Simulation summary

B3LYP run on InN3Sc2 [P-3m1, no. 164], constrained to the YSc2N3 lattice finished: theoretical smallest direct gap = 3.658 eV
PBEsol run on beta-AgI [P6_3mc, no. 186] finished: volume = 34 Å³/atom [experiment: volume = 34.03 Å³/atom (diffraction)]
PBE run on Ge5Si6Sn [Cm, no. 8], strained +4.5% in shear between [010] and [100] finished: energy relative to the unstrained cell = 6.301 meV/atom, shear stress = 1.861 GPa
PBE0@PBE run on AgCl2Li [Pmn2_1, no. 31] finished: theoretical smallest direct gap = 4.680 eV
PET-OMat-S (machine-learned potential) run on MnS [R-3m, no. 166], biaxial ε_∥ = +2.4%, (0001) plane finished: energy relative to the unstrained cell = 5.974 meV/atom, mean in-plane stress, positive in tension = 2.112 GPa
PET-OMat-S (machine-learned potential) run on BaFe2O6Zr [P4/mmm, no. 123] finished: shear modulus (Hill average) = 55.01 GPa, Young's modulus (Hill average) = 146.7 GPa, elastic constant C11 = 244.3 GPa, elastic constant C12 = 123.7 GPa, elastic constant C13 = 82.13 GPa, elastic constant C33 = 260.1 GPa
PBEsol run on SSeTi, freestanding sheet finished: work function = 5.5 eV
SevenNet-0 (machine-learned potential) run on O4SiTe [Cmmm, no. 65] (remark: without LO-TO splitting) finished: highest zone-center phonon = 734 cm-1
PBE run on BiPd [P6_3/mmc, no. 194] finished: volume = 23 Å³/atom [experiment: volume = 22.04 Å³/atom (diffraction)]
PBEsol run on wurtzite GaSb [P6_3mc, no. 186], biaxial ε_∥ = -1%, (10-10) plane finished: energy relative to the unstrained cell = 2.009 meV/atom, mean in-plane stress, positive in tension = -1.070 GPa
PET-OMat-S (machine-learned potential) run on ordered Sc0.75In0.25N [R-3m, no. 166], +1.6% uniaxial strain parallel to [0001] finished: energy relative to the unstrained cell = 3.113 meV/atom, uniaxial stress, positive in tension = 5.290 GPa
PBE run on Hf2O6PbSn [P4/mmm, no. 123] finished: formation energy = -2.5 eV/atom
PBE+D3 run on BaMgC2O6 [R-3m], +2.25% biaxial strain in the (10-10) plane, other dimensions held finished: theoretical smallest direct gap = 4.167 eV
PBEsol run on CdO3Si [R-3c, no. 167] finished: theoretical band gap = 2.3 eV [experiment: CdO3Si (P21/c): band gap = 5.1 eV (powder, 10 K, synchrotron UV-VUV luminescence excitation edge)]
MACE-MPA-0 (machine-learned potential) run on Co3MgO4 [Amm2, no. 38] (remark: not the ground state) finished: shear modulus (Hill average) = 35.84 GPa, Young's modulus (Hill average) = 97.53 GPa
PBEsol run on FNSrZn [P4/nmm, no. 129] (remark: without LO-TO splitting) finished: highest zone-center phonon = 436 cm-1
PBEsol run on GeNi [Pnma, no. 62], constrained to the NiSi lattice finished: density of states within about 0.2 eV of the Fermi level = 0.259 states/eV per atom
PBE+D3 run on GeO4Te [Cmmm, no. 65] (remark: doubtful: it includes the strain energy of another functional's geometry) finished: formation energy = -1.0 eV/atom
TPSS run on wurtzite MgO [P63mc], on the lattice of ZnO finished: hole mass (harmonic mean over directions) = 1.039 m_e
PBE run on Ba2CaO6Te [I4/m, no. 87] finished: volume = 15 Å³/atom
PBE+D3(BJ) run on Mo2SSe2Te [P3m1, no. 156], external pressure of 4 GPa finished: change in volume = -6.020 %
PBEsol run on ordered Hf0.5Zr0.5O2 [Pmmn, no. 59], +0.8% uniaxial strain parallel to [100] finished: electron effective mass = 0.88 m_e
r²SCAN run on Cr2Cs3F7O2 [C2/c, no. 15] finished: magnetic moment = 0.3 μB/atom
r2SCAN+rVV10 run on ReS8V2W [Pmm2, no. 25] finished: density of states within about 0.4 eV of the Fermi level = 0.258 states/eV per atom